Calculated properties

r²SCAN gives cubic potassium fluorosilicate (-1.5% [111] uniaxial strain) a lowest zone-centre optic mode frequency (negative when imaginary) of 63.17 cm^-1, an average high-frequency dielectric constant of 1.867, an isotropically averaged refractive index n(λ → ∞) of 1.367 and an optical anisotropy Δn (ne − no) of 0.000. As measured, unstrained K2SiF6 (hieratite, Fm-3m) has a refractive index of 1.34 (at 589 nm).
DFT-LDA predicts that W2AuAl5 in P4/mmm (at 15 GPa) has a cell volume per atom of 13.9 Å3/atom.
GGA-PBEsol predicts that InGa2Bi3 in P3m1 (1.5 GPa) has a cell volume per atom of 32.6 Å3/atom.
rSCAN gives alpha-LFP a largest local spin magnetic moment μ_spin of 3.659 μB. Measurements on it find an ordered moment of 4.09 μB (for Fe).
GFN1-xTB (tight binding) predicts that a free-standing 2D crystal of gallium nitride has a lowest zone-centre optic mode frequency (negative when imaginary) of 141.6 cm^-1.
DFT-LDA predicts that FeI3O9 in P6_3 (remark: not the ground state; doubtful: it relaxed to a cell whose proportions differ from the given one's by over 8%) has a largest local spin magnetic moment μ_spin of 3.953 μB. When it is measured, the ordered moment is 4.08 μB (for Fe, 1.6 K, neutron powder diffraction).
LAK predicts that CuCo2Ni in P4/mmm has a calculated band gap of 0.00 eV.
MACE-MPA-0 (machine-learned potential) gives Na2TaNbO6 in R3 a bulk modulus K of 75 GPa.
GGA-PBE predicts that WC-type NbN in P-6m2 has a density of states within about 0.2 eV of the Fermi energy of 0.113 states/eV per atom, a ħω_p (directional average) of 1.532 eV, an ab-plane unscreened plasma frequency of 1.621 eV, a c-axis unscreened plasma energy of 1.334 eV, a directionally averaged resistivity–mean free path product of 63.24 10⁻¹⁶ Ω m² and an in-plane ρ0 × λ (⊥ c) of 57.03 10⁻¹⁶ Ω m². Experiment gives NbN (Fm-3m) a plasma energy of 9.15 eV (film, Drude-Lorentz fit to a published dielectric function), a plasma energy of 7.17 eV (film, 295 K, Drude-Lorentz fit to published optical spectra) and a plasma energy of 10.6 eV (film, ellipsometry).
DFT-LDA gives In4Se3S in P3m1 (biaxially strained by -1% in the (0001) plane) a calculated lowest direct bandgap of 0.451 eV.
WC predicts that TiFeCoNi in P4mm (same cell size and shape as TiFeCoPt) has a density of states within about 0.2 eV of the Fermi energy of 0.934 states/eV per atom, a Fermi-surface average of vF of 1.918 10⁵ m/s, a spin polarization P close to the Fermi level of -63.87 % and a largest local spin magnetic moment μ_spin of 2.322 μB.
PBE+D2 gives Zr2GeSiO8 in I-4 (+2.4% [110] uniaxial strain) a calculated lowest direct bandgap of 3.992 eV.
r²SCAN+D3(BJ) predicts that TaMo3S5Se3 in P3m1 (biaxially strained by +3% in the (0001) plane) (remark: doubtful) has a total magnetic moment per atom of 0.06 μ_B/atom.
GGA-PBEsol predicts that CuZnH3 in Pm-3m has a cell volume per atom of 8.2 Å3/atom.
GGA-PBEsol gives WCoCu in P3_112 (same cell size and shape as WCoAl) a density of states within about 0.2 eV of the Fermi energy of 1.007 states/eV per atom.
LAK predicts that GaAlSb2 in R3m (-1% biaxial strain in the (0001) plane) has a calculated lowest direct bandgap of 1.001 eV.
DFT-LDA predicts that W3MoGeSi7 in Pmm2 (applied [001]–[010] shear of +2.25%) has a density of states within about 0.4 eV of the Fermi energy of 0.146 states/eV per atom.
WC predicts that 2H delafossite copper gallium oxide has a calculated band gap of 1.10 eV. When CuGaO2 (phase not stated) is measured, the optical gap is 3.6 eV (direct absorption edge, at F and L points).
GGA-PBEsol predicts that Y2InGaO6 in P-6m2 (-1% biaxial strain in the (0001) plane) has a conduction-band effective mass of 0.37 m_0.
MACE-MPA-0 (machine-learned potential) gives In6AlGaTe8 in Amm2 an enthalpy of formation of -0.35 eV/atom.
PET-MAD-S 1.6 (machine-learned potential) predicts that Nb2Ti6Si7Ge in Pmmm (remark: without LO-TO splitting) has a highest phonon wavenumber at q = 0 (without LO–TO splitting) of 400 cm^-1.
GGA-PBEsol predicts that TiNbCN in R3m has a cell volume per atom of 10.2 Å3/atom.
r²SCAN predicts that CsW3Cl9 in P-3 (-1.6% biaxial strain in the (0001) plane) (remark: doubtful: the average over energy may be far from the value at the Fermi level itself, and can even change the other way) has a density of states within about 0.4 eV of the Fermi energy of 0.318 states/eV per atom.
PET-OMat-S (machine-learned potential) predicts that Pb4SSe3 in P4/mmm ([001] axis strained by -4.5%, remaining dimensions unchanged) has a strain energy Es of 25.76 meV/atom and a uniaxial tensile stress (negative in compression) of -6.941 GPa.